CsRb₂GaF₆ in P1̄ by DFT (r2SCAN) -> K_0 33 GPa
ZrPtZn in Cmcm by DFT (LDA) -> formation enthalpy -0.85 eV atom⁻¹
Ba₄Y₃LuO₁₀ in Cm, under biaxial strain of -1% in the (010) plane by hybrid DFT (HSE06) -> computed energy band gap 4.10 eV
theta-tantalum mononitride in P6̄m2, under biaxial strain of -1.5% in the (101̄0) plane by DFT (PBEsol) -> average volume per atom 10.4 Å³ per atom [observed: unstrained TaN (P-6m2): volume = 10.78 Å³/atom (diffraction)]
silver bismuth tungstate in P1̄ by DFT (r2SCAN) -> formation enthalpy -1.85 eV atom⁻¹
LiTe₂S in Cm by DFT (PBEsol) -> average volume per atom 24.4 Å³ per atom
Cs₂KI₃ in P3̄m1 by DFT (PBEsol) -> formation enthalpy -1.67 eV atom⁻¹
LaTeCl in P4/nmm by DFT (r2SCAN) (remark: without LO-TO splitting) -> ω_max(Γ) 236 1/cm
Pb2SrS3 in P-3m1, on the lattice of Ba2SrS3 by hybrid DFT (HSE06) -> computed direct gap E_g,dir 1.986 eV
Cs₂RbI₃ in P3̄m1 by DFT (PBEsol) -> single-crystal elastic constant C13 8.81 GPa, single-crystal elastic constant C33 13.55 GPa, single-crystal elastic constant C44 8.46 GPa, Poisson's ratio (Voigt–Reuss–Hill average) 0.303, longitudinal sound speed in the polycrystalline material 2.090 km s⁻¹, S-wave velocity of the polycrystalline material 1.111 km s⁻¹
calcium pyrovanadate in P1̄, uniaxial [010] strain of +1.5% by DFT (PBEsol) -> energy relative to the unstrained structure 1.014 meV/atom, stress along the uniaxial loading direction (positive for tension) 1.671 GPa
LaPt₃Zn₂ in P6/mmm by DFT (PBEsol) -> electronic DOS in a window of about ±0.2 eV centered on the Fermi energy 0.365 states/eV per atom, G_H 78.23 GPa, aggregate Young's modulus Y (VRH) 201.8 GPa, single-crystal elastic constant C11 269.9 GPa, single-crystal elastic constant C12 93.19 GPa, single-crystal elastic constant C13 106.4 GPa
KNaZn₂P₂ in P4mm, in the unit cell of RbNaZn₂P₂ by DFT (LDA) -> lowest optical phonon frequency at Γ (imaginary shown as negative) 94.78 1/cm
cubic calcium ferrate(IV), in the unit cell of SrFeO₃ by DFT (PBEsol) -> electronic DOS in a window of about ±0.2 eV centered on the Fermi energy 0.221 states/eV per atom, spin polarization near E_F -31.80 %, largest atomic spin magnetic moment 2.746 μB [observed: CaFeO3 (Pnma): ordered moment = 3.5 μB (for Fe, the larger of two Fe moments, in a spiral model, at 15 K, by neutron diffraction, on a powder)]
Ga₂AlPSb₂ in P3m1, under biaxial strain of -2% in the (101̄0) plane by PET-OMat-S (machine-learned potential) -> energy relative to the unstrained structure 7.570 meV/atom, average of the two in-plane principal stresses (tension taken as positive) -2.273 GPa
HfV₂InC in P4/mmm by DFT (r2SCAN) -> computed energy band gap 0.00 eV
Si₃C in P3̄m1, uniaxial [112̄0] strain of +2% by CHGNet 0.3.0 (machine-learned potential) (remark: doubtful: it relaxed to a cell whose proportions differ from the given one's by over 8%; without LO-TO splitting) -> ω_max(Γ) 693 1/cm
AuHg₂GaS₄ in I4̄2m by PET-OMat-S (machine-learned potential) -> average volume per atom 24.3 Å³ per atom
NbTaSi₂C₄ in P3m1, uniaxial [112̄0] strain of -1.6% by r2SCAN+SOC -> average volume per atom 12.2 Å³ per atom
rubidium hexafluoroantimonate in Fm3̄m by DFT (PBEsol) -> formation enthalpy -2.59 eV atom⁻¹
NiPt₅Cu₄Ga₂ in C2/m, at a pressure of 12 GPa by DFT (r2SCAN) -> average volume per atom 12.7 Å³ per atom
V₆PtCd in Pm3̄ by MS-PBEl -> formation enthalpy -0.13 eV atom⁻¹
PbZn₃Se₂STe in Cm by DFT (PBEsol) -> CBM effective mass 0.23 m_e
cesium hexabromoniobate(V) in R3̄m by DD-r2SCANH -> computed energy band gap 3.22 eV
HfZrS₃Se in Pm by PET-OMat-S+D3(BJ) (machine-learned potential) -> average volume per atom 22.5 Å³ per atom
CoBi₂O₆ in P3̄1m, uniaxial [0001] strain of +1.6% by r2SCAN+rVV10 -> electronic DOS in a window of about ±0.2 eV centered on the Fermi energy 0.274 states/eV per atom, spin polarization near E_F -93.99 %, largest atomic spin magnetic moment 2.707 μB, energy relative to the unstrained structure 1.008 meV/atom, stress along the uniaxial loading direction (positive for tension) 1.682 GPa
LiNbO3-type magnesium metatitanate in R3c by DFT (PBEsol) (remark: without LO-TO splitting) -> ω_max(Γ) 782 1/cm [observed: MgTiO3 (R-3): highest zone-centre phonon = 714 cm⁻¹ (powder, 293 K, Raman spectroscopy)]
MgZnIn in F-43m by DFT (r2SCAN) (remark: without LO-TO splitting) -> ω_max(Γ) 207 1/cm
MgCd2Se2Te in Cm, on the lattice of MgZn2Se2Te by hybrid DFT (HSE06) -> computed energy band gap 2.25 eV
Co₂NiGe₂ in R3m, at a pressure of 4 GPa by AM05 -> average volume per atom 11.4 Å³ per atom
Hf₈Fe₃Ni in P422 by DFT (PBEsol) -> single-crystal elastic constant C33 224.1 GPa, single-crystal elastic constant C44 35.08 GPa, Poisson's ratio (Voigt–Reuss–Hill average) 0.377, longitudinal sound speed in the polycrystalline material 3.860 km s⁻¹, S-wave velocity of the polycrystalline material 1.715 km s⁻¹, Debye temperature derived from elastic moduli 221.9 K
WMoS₃Te in P3m1 by r2SCAN+D3(BJ) -> lowest optical phonon frequency at Γ (imaginary shown as negative) 28.98 1/cm